r2SCAN run on Sc3Co2Ge3 [Cmcm] finished: average volume per atom = 16 Å³/atom; vs experiment: volume 16.76 Å³/atom (diffraction)
MACE-MPA-0 (machine-learned potential) run on InCu7O4 [C2/m] (remark: without LO-TO splitting) finished: highest Γ-point phonon frequency = 627 1/cm
revPBE run on LaSc2In2N5 [R3m] (remark: doubtful: it includes the strain energy of another functional's geometry) finished: formation energy = -0.9 eV atom⁻¹
PBE run on Co3Ni2Si10 [C2/m], +3% [010] uniaxial strain, lateral dimensions fixed finished: average distance from each atom to its closest neighbor = 2.323 Å, min. Ni–1NN distance = 2.343 Å, maximum first-shell bond length around nickel = 2.382 Å
WC run on Li4Ti2PbSiO10 [P-4m2] (remark: doubtful: it includes the strain energy of another functional's geometry) finished: formation energy = -2.3 eV atom⁻¹
revTPSS run on VMoN2 [P-3m1], biaxially strained by -1.2% in the (0001) plane finished: N(E) within ~0.2 eV of EF = 0.459 states/eV per atom, average Fermi velocity = 5.080 10⁵ m/s
optB86b-vdW run on In4TeSeS2, sheet, uniaxial strain of +2% in the sheet plane, transverse to the shortest primitive vector (remark: doubtful) finished: IP = 6.0 eV
MACE-MPA-0 (machine-learned potential) run on Zr2HfSiO8 [I-4m2] finished: elastic constant C11 = 124.7 GPa, elastic constant C12 = 283.0 GPa, elastic constant C13 = 135.8 GPa, elastic constant C33 = 405.3 GPa, elastic constant C44 = 2.43 GPa
r2SCAN run on ScGaAl2O6 [R3] finished: me* = 0.54 m0
MACE-MPA-0 (machine-learned potential) run on Sr2MgReO6 [Fm-3m] finished: formation energy = -2.6 eV atom⁻¹
LDA run on YAl5N6 [P3m1] (remark: doubtful) finished: me* = 0.98 m0
HSE06@PBE run on BaZnF4 [R-3m], at p = 15 GPa finished: calculated smallest direct gap = 7.448 eV
rev-vdW-DF2 run on SnWTe4 [P-6m2] finished: formation energy = 0.0 eV atom⁻¹
PET-OMat-S (machine-learned potential) run on PtHg [P4/mmm] finished: Hill-averaged shear modulus GH = 33.32 GPa, modulus of elasticity (Hill average) = 92.70 GPa, elastic constant C11 = 196.0 GPa, elastic constant C12 = 105.4 GPa, elastic constant C13 = 123.9 GPa, elastic constant C33 = 176.6 GPa
PBEsol run on lonsdaleite Si, under uniaxial strain of -0.5% in the [1-100] direction finished: calculated energy band gap = 0.2 eV; vs experiment: unstrained Si (4H, P63/mmc): optical gap 1.2 eV (single crystal)
PBEsol run on Mn3NiN [P-4m2] finished: N(E) within ~0.4 eV of EF = 0.929 states/eV per atom, largest on-site spin moment = 2.486 Bohr magnetons